{"compound": "O5V2", "space_group": "P6/mmm", "method": "GW (G0W0@r²SCAN)", "theoretical E_gap [eV]": 0.97, "expt.": "O5V2 (phase not stated): optical gap 2.2 eV (undoped)"}
{"compound": "Heusler Ru2HfSn", "space_group": "Fm-3m", "method": "HSE06", "theoretical E_gap [eV]": 0.36}
{"compound": "CuGdO3", "space_group": "Pbcm", "method": "HSE06", "theoretical E_gap [eV]": 2.45}
{"compound": "Mn3Ta2O8", "space_group": "C2/c", "method": "r²SCAN+U", "theoretical E_gap [eV]": 3.26}
{"compound": "ordered Rb1.5K0.5LiYOF5", "space_group": "C2/c", "method": "HSE06", "theoretical E_gap [eV]": 5.71}
{"compound": "CaLi2MgP2", "space_group": "P3m1", "method": "SCAN", "theoretical E_gap [eV]": 1.63}
{"compound": "Br3K5O2", "space_group": "P4/mmm", "method": "HSE06", "theoretical E_gap [eV]": 2.99}
{"compound": "Ba4PdAs2", "space_group": "R-3m", "method": "HSE06", "theoretical E_gap [eV]": 0.00}
{"compound": "gallogermanate bromide sodalite (BrGa3Ge3Na4O12)", "method": "HSE06", "theoretical E_gap [eV]": 4.94}
{"compound": "Bi2O7Si2", "space_group": "P21/c", "method": "HSE06", "theoretical E_gap [eV]": 5.05}
{"compound": "Al2C3N6", "space_group": "R-3c", "method": "r²SCAN", "theoretical E_gap [eV]": 3.41}
{"compound": "Ga2MgN4Si", "space_group": "I-42m", "method": "HSE06", "theoretical E_gap [eV]": 4.20}
{"compound": "ordered CaTa0.5Nb0.5O2F", "space_group": "Pm", "method": "HSE06", "theoretical E_gap [eV]": 2.16}
{"compound": "BeSiO3", "space_group": "R-3c", "method": "DD-r²SCANH", "theoretical E_gap [eV]": 10.03}
{"compound": "NbP4V", "space_group": "Cm", "method": "r²SCAN", "theoretical E_gap [eV]": 0.00}
{"compound": "2H-AlAuO2", "method": "HSE06", "theoretical E_gap [eV]": 1.79}
{"compound": "AgGaH6K2", "space_group": "Fm-3m", "method": "TASK", "theoretical E_gap [eV]": 0.00}
{"compound": "B8Cl2INaO18Sc2Sr4", "space_group": "P42nm", "method": "r²SCAN", "theoretical E_gap [eV]": 4.67}
{"compound": "CuBe18BSe16S4", "space_group": "P-42m", "method": "HSE06", "theoretical E_gap [eV]": 3.19}
{"compound": "FK5Ni2O4", "space_group": "I4/mmm", "method": "r²SCAN+U", "theoretical E_gap [eV]": 2.62}
{"compound": "AlTe", "space_group": "R3m", "method": "r²SCAN+rVV10", "theoretical E_gap [eV]": 1.12}
{"compound": "Be5Te4S", "space_group": "P21", "method": "an optimally tuned hybrid with spin-orbit coupling", "theoretical E_gap [eV]": 3.37}
{"compound": "gamma-AsNaSe2", "space_group": "Pc", "method": "DD-r²SCANH with spin-orbit coupling", "theoretical E_gap [eV]": 2.04, "expt.": "band gap 1.87 eV (gamma, monoclinic Pc, powder, 300 K, diffuse reflectance)"}
{"compound": "Ca2BiTaO6", "space_group": "P21", "method": "HSE06", "theoretical E_gap [eV]": 4.67}
{"compound": "ZrCoBi", "space_group": "F-43m", "method": "DD-r²SCANH with spin-orbit coupling", "theoretical E_gap [eV]": 1.34}
{"compound": "ordered CaTe0.5Se0.5", "space_group": "R-3m", "method": "HSE06", "theoretical E_gap [eV]": 2.30}
{"compound": "F4NaTm", "space_group": "P3", "method": "HSE06", "remark": "4f levels left out", "theoretical E_gap [eV]": 9.92}
{"compound": "Rb10Cu2Cd3Sn3Sb2", "space_group": "Cmcm", "method": "HSE06", "theoretical E_gap [eV]": 0.68}
{"compound": "CsGeHgK", "space_group": "Pbcm", "method": "HSE06", "theoretical E_gap [eV]": 0.69}
{"compound": "As8Cl8FGa8Ge2H9", "space_group": "P3m1", "method": "HSE06", "theoretical E_gap [eV]": 1.57}
{"compound": "NdSe2Tl", "space_group": "R-3m", "method": "HSE06", "remark": "4f levels left out", "theoretical E_gap [eV]": 1.66}
{"compound": "BaCaMg4Bi4", "space_group": "P-3m1", "method": "HSE06", "theoretical E_gap [eV]": 1.07}